Computed values

## AlS2 in P-1, No. 2
r²SCAN results
theoretical smallest direct gap: 1.919 eV

## K3Rb3H4Br2 in C2, No. 5
PBEsol results
elastic Debye temperature: 182.2 K

## β-Li3PO4 in Pmn21, -3% uniaxial strain along [100]
PBEsol results
lattice constant a: 5.914 Å
lattice constant b: 5.285 Å
lattice constant c: 4.874 Å
density: 2.524 g/cm³
mean distance to the nearest neighbour: 1.689 Å
shortest distance from P to its first shell of neighbours: 1.550 Å
expt.: Li3PO4 (Pmn21): a = 6.13, c = 4.87 Å (powder X-ray diffraction, on the paper's own axes); unstrained Li3PO4 (lithiophosphate, Pmn21): density = 2.46 g/cm³ (measured specific gravity)

## yttrium(III) selenide in P-3m1, No. 164
QSGW results
onset of strong absorption (10 per μm): 2.989 eV
reflectance at 589 nm: 25.99 %
refractive index at 589 nm: 3.080
extinction coefficient at 589 nm: 0.000
refractive index at 193 nm: 2.230
extinction coefficient at 193 nm: 2.131